First-principles data

With HSE06, we obtain for the barium strontium scandium oxide BaSrSc4O8 (P-31m, no. 162) a volume of 16.7 Å³ per atom.
Calculations on the gold gallium sulfide AuGaS2 (I-42d, no. 122) with HSE06 (remark: doubtful: two programs disagree under PBEsol) yield a volume of 21.2 Å³ per atom.
Calculations on Ni3Sn-type Ni3In (4 GPa) with r²SCAN yield a volume of 12.4 Å³ per atom.
With MS2, we obtain for pyrite TiO2 a volume of 9.6 Å³ per atom. In the lab, TiO2 (P42/mnm) shows a volume of 10.38 Å³/atom (diffraction).
With revTPSS, we obtain for the tin sulfide Sn6S5 (C2/m, no. 12) a volume of 23.8 Å³ per atom.
Calculations on SnSeO (P3m1) with rev-vdW-DF2 yield a volume of 18.3 Å³ per atom.
Calculations on the tin magnesium selenide SnMgSe2 (Pmc21, no. 26) with HSE06 yield a volume of 32.5 Å³ per atom.
Calculations on intermetallic GdSn3 (P4/mmm, no. 123) (-0.5% uniaxial strain parallel to [110]) with r²SCAN yield a volume of 26.0 Å³ per atom. Experimentally, unstrained GdSn3 (Pm-3m) has a volume of 25.46 Å³/atom (diffraction).
Calculations on C8H22N2O20 (P-1, no. 2) (1.5 GPa) with CHGNet 0.3.0+D3(BJ) (machine-learned potential) yield a volume of 7.9 Å³ per atom. Experimentally, C8H22N2O20 (P-1) at ambient pressure has a volume of 8.80 Å³/atom (100 K, diffraction).
With HISS, we obtain for the calcium nickel cobalt carbide CaNiCoC2 (I-4m2, no. 119) a volume of 11.2 Å³ per atom.
Calculations on IFCl2 (P-1) with HSE06+D3(BJ) yield a volume of 26.5 Å³ per atom.
With r²SCAN+D3(BJ)-ATM, we obtain for the calcium yttrium sulfide Ca2YS3 (P-3m1, no. 164) a volume of 21.9 Å³ per atom.
With PET-OMAD-S (machine-learned potential), we obtain for Na6AsPS8 (Pm) (+2% uniaxial strain along [001]) a volume of 26.4 Å³ per atom.
With MS2, we obtain for the strontium barium hafnium oxide SrBaHf2O6 (P4/mmm, no. 123) a volume of 14.1 Å³ per atom.
With EAM (force field), we obtain for intermetallic Mo7Co6 (R-3m, no. 166) (+4.5% uniaxial strain parallel to [1-100]) a volume of 14.3 Å³ per atom.
With MACE-MPA-0 (machine-learned potential), we obtain for CdSnAsSb (Cc, no. 9) (-2% uniaxial strain parallel to [001]) a volume of 32.3 Å³ per atom.
With GGA-PBEsol, we obtain for intermetallic K2Pd (P6/mmm, no. 191) a volume of 28.0 Å³ per atom.
With GGA-PBEsol, we obtain for the barium strontium lead fluoride BaSrPbF6 (Imm2, no. 44) (-1% uniaxial strain parallel to [100]) a volume of 17.4 Å³ per atom.
With r²SCAN+SOC, we obtain for La3AsS3 (P21/m, no. 11) a volume of 29.2 Å³ per atom.
Calculations on PbSn4CdSe6 (P2/m) with optB88-vdW yield a volume of 28.2 Å³ per atom.
Calculations on AsSeF (P21, no. 4) with SevenNet-0+D3(BJ) (machine-learned potential) yield a volume of 20.2 Å³ per atom.
Calculations on weberite-type La3NbO7 (Pnma, no. 62) with HSE06 yield a volume of 15.1 Å³ per atom. As measured, La3NbO7 (Pnma) has a volume of 14.94 Å³/atom (diffraction).
With GGA-PBEsol, we obtain for intermetallic Nb4VRh5 (P4/mmm, no. 123) (+0.75% (001) biaxial strain) a volume of 15.1 Å³ per atom.
Calculations on intermetallic ScAuIn5 (P4/mmm, no. 123) (-3% uniaxial strain parallel to [001]) with r²SCAN+D3(BJ)-ATM yield a volume of 22.9 Å³ per atom.
With PET-OMat-S (machine-learned potential), we obtain for the scandium titanium indium oxide Sc2TiInO6 (R3, no. 146) a volume of 12.0 Å³ per atom.
With LDA, we obtain for IrAgPtNiAl4 (Pmmm) a volume of 13.5 Å³ per atom.
With rev-vdW-DF2, we obtain for the titanium selenide TiSe3 (Cmcm, no. 63) a volume of 21.5 Å³ per atom.
With SevenNet-0 (machine-learned potential), we obtain for K2PdF3Cl (Amm2, no. 38) a volume of 21.0 Å³ per atom.
With r²SCAN, we obtain for the cesium tantalum bromide CsTaBr3 (P63/mmc, no. 194) a volume of 32.0 Å³ per atom.
With GGA-PBEsol, we obtain for B5AlN4P2 (R3, no. 146) (-0.5% (0001) biaxial strain) a volume of 8.7 Å³ per atom.
Calculations on intermetallic Nb3Pb2 (P4/mbm, no. 127) with r²SCAN yield a volume of 20.9 Å³ per atom.
Calculations on W3S2Se2Te2 (P3m1, no. 156) (ordering with P3m1 symmetry, 8% of pairs unlike) with PET-OMAD-S+D3(BJ) (machine-learned potential) yield a volume of 19.8 Å³ per atom.